Calculated properties

Se (elemental selenium) [No. 164] was studied in r2SCAN+D4, where its mean atomic volume equals 24.1 Å3/atom. As measured, Se (P21/c) has a volume of 28.47 Å³/atom (173 K, diffraction).